## cadmium silicon phosphide (I4̄2d), +1.5% (001) biaxial strain
hybrid DFT (HSE06) results
lattice parameter along the a axis: 5.779 angstrom
lattice parameter c: 10.29 angstrom
density: 3.912 g/cm^3
average nearest-neighbour interatomic distance: 2.343 angstrom
d_min(Cd–first shell): 2.589 angstrom
longest Cd–X distance (X = first-shell neighbor): 2.589 angstrom
lab value: unstrained CdSiP2 (I-42d): density 3.998 g/cm³ (X-ray); unstrained CdSiP2 (chalcopyrite, I-42d): a = 5.68, c = 10.431 Å

## Sc5Rh4Cu (P4/mmm)
DFT (r2SCAN) results
lattice parameter along the a axis: 3.201 angstrom
lattice parameter c: 16.35 angstrom
density: 6.941 g/cm^3
average nearest-neighbour interatomic distance: 2.788 angstrom
d_min(Sc–first shell): 2.785 angstrom
longest Sc–X distance (X = first-shell neighbor): 2.810 angstrom

## LaYScGaC (Pmmm), -0.8% biaxial strain in the (001) plane
DFT (r2SCAN) results
lattice parameter along the a axis: 4.500 angstrom
b-axis length: 4.963 angstrom
lattice parameter c: 15.19 angstrom
density: 5.206 g/cm^3
average nearest-neighbour interatomic distance: 2.567 angstrom
d_min(Sc–first shell): 2.250 angstrom

## UB12 (Fm-3m)
DFT (r2SCAN) results
lattice parameter along the a axis: 7.440 angstrom
density: 5.932 g/cm^3
average nearest-neighbour interatomic distance: 1.772 angstrom
lab value: a = 7.48 Å (UB12 type), density 5.86 g/cm³

## Au₃TaTe₄ (P4̄2m), +1% (001) biaxial strain
DFT (r2SCAN) results
lattice parameter along the a axis: 6.228 angstrom
lattice parameter c: 6.031 angstrom
density: 9.103 g/cm^3
average nearest-neighbour interatomic distance: 2.720 angstrom
d_min(Ta–first shell): 2.656 angstrom
longest Ta–X distance (X = first-shell neighbor): 3.015 angstrom

## LaYMn₄Si₄ (P4/mmm)
DFT-PBE results
lattice parameter along the a axis: 3.946 angstrom
lattice parameter c: 10.51 angstrom

## Ga2Al3AsSb4 (Cm), -2% uniaxial strain along [010]
hybrid DFT (HSE06) results
lattice parameter along the a axis: 22.32 angstrom
b-axis length: 4.206 angstrom
lattice parameter c: 6.109 angstrom
density: 4.711 g/cm^3
average nearest-neighbour interatomic distance: 2.575 angstrom
d_min(Sb–first shell): 2.627 angstrom

## Ti₂V₂C₃ (R3m)
DFT (r2SCAN) results
lattice parameter along the a axis: 3.010 angstrom
lattice parameter c: 28.48 angstrom
density: 5.209 g/cm^3
average nearest-neighbour interatomic distance: 2.052 angstrom
d_min(Ti–first shell): 2.068 angstrom
longest Ti–X distance (X = first-shell neighbor): 2.246 angstrom

## C₅FeO₅ (C2/c), under 4 GPa pressure
HSE06+D3 results
lattice parameter along the a axis: 10.99 angstrom
b-axis length: 6.317 angstrom
lattice parameter c: 8.626 angstrom
density: 2.296 g/cm^3
average nearest-neighbour interatomic distance: 1.199 angstrom
d_min(Fe–first shell): 1.764 angstrom
lab value: C5FeO5 (C2/c): a = 11.71, b = 6.8, c = 9.28 Å (X-ray diffraction, on the paper's own axes)

## Ga₄SbAs₃ (Cm), [001] axis strained uniaxially by +3%
DFT (r2SCAN) results
lattice parameter along the a axis: 15.25 angstrom
b-axis length: 4.049 angstrom
lattice parameter c: 7.271 angstrom
density: 5.262 g/cm^3
average nearest-neighbour interatomic distance: 2.492 angstrom
d_min(Ga–first shell): 2.467 angstrom

## KGaSiS₄ (I4̄), I4̄ configuration, 100% heteroatomic pairs
hybrid DFT (HSE06) results
lattice parameter along the a axis: 6.516 angstrom
lattice parameter c: 8.324 angstrom
density: 2.492 g/cm^3
average nearest-neighbour interatomic distance: 2.292 angstrom

## LiLa₂RuO₆ (C2/m)
hybrid DFT (HSE06) results
lattice parameter along the a axis: 9.631 angstrom
b-axis length: 5.482 angstrom
lattice parameter c: 5.594 angstrom
density: 6.635 g/cm^3
average nearest-neighbour interatomic distance: 2.032 angstrom
angle β between the conventional lattice vectors a and c: 125.3 deg

## Y₃C₂ (R3̄m), -0.8% (112̄0) biaxial strain
DFT (r2SCAN) results
lattice parameter along the a axis: 3.613 angstrom
lattice parameter c: 27.98 angstrom
density: 4.556 g/cm^3
average nearest-neighbour interatomic distance: 2.423 angstrom
d_min(C–first shell): 2.375 angstrom
longest C–X distance (X = first-shell neighbor): 2.636 angstrom

## PtPd5As (P4/mmm), +0.75% biaxial strain in the (001) plane
DFT (r2SCAN) results
lattice parameter along the a axis: 3.989 angstrom
lattice parameter c: 6.947 angstrom
density: 12.05 g/cm^3
average nearest-neighbour interatomic distance: 2.579 angstrom
d_min(As–first shell): 2.482 angstrom
longest As–X distance (X = first-shell neighbor): 2.482 angstrom

## TaW2 (Fd-3m)
DFT (r2SCAN) results
lattice parameter along the a axis: 7.465 angstrom
density: 17.52 g/cm^3
average nearest-neighbour interatomic distance: 2.791 angstrom

## La₃SnO₂ (I4/mmm)
DFT (r2SCAN) results
lattice parameter along the a axis: 4.822 angstrom
lattice parameter c: 12.22 angstrom
density: 6.631 g/cm^3
average nearest-neighbour interatomic distance: 2.603 angstrom